First-principles data

formula	symmetry	system	method	result	experiment
monoclinic FePO4	-	-	PBE+U	atomic volume 14.4 A^3/atom	volume = 13.69 Å³/atom (295 K, diffraction)
tetragonal LaPd2Si2	I4/mmm	+1.5% isotropic strain within the (001) plane	DFT (PBE)	calculated VBM–CBM gap 0.00 eV	unstrained LaPd2Si2 (I4/mmm): band gap = 0 eV (a metal, no gap)
orthorhombic BaTiO3	C222_1	+2.4% isotropic strain within the (001) plane	DFT (PBEsol)	length of lattice vector a 5.846 Å; cell length b 10.09 Å; c-axis lattice parameter 13.76 Å; mass per unit volume 5.726 g/cm³; mean NN distance 2.074 Å; shortest Ba nearest-neighbour distance 2.762 Å	unstrained BaTiO3 (perovskite, P4mm): density = 6.02 g/cm³
Ca2Hf2SnCl5	Immm	-	PET-OMat-S (machine-learned potential)	wavenumber of the lowest-lying optical phonon at the Brillouin zone centre (negative if imaginary) 44.81 cm-1	-
InGaP2	Cm	-	HSE06@PBE	calculated direct gap E_g,dir 1.484 eV	Ga0.5In0.5P (alloy, F-43m): band gap = 1.98 eV
orthorhombic K5AuO2I2	Pbam	-	WC	electron effective mass m* 0.68 m_e	-
Mg2YCSb	P4/mmm	-	DFT (PBEsol)	E_form -0.44 eV per atom	-
rhombohedral K3Au3Sb2	R-3m	under uniaxial strain of +0.75% in the [0001] direction	DFT (PBE)	atomic volume 32.0 A^3/atom	unstrained K3Au3Sb2 (R-3m): volume = 29.83 Å³/atom (diffraction)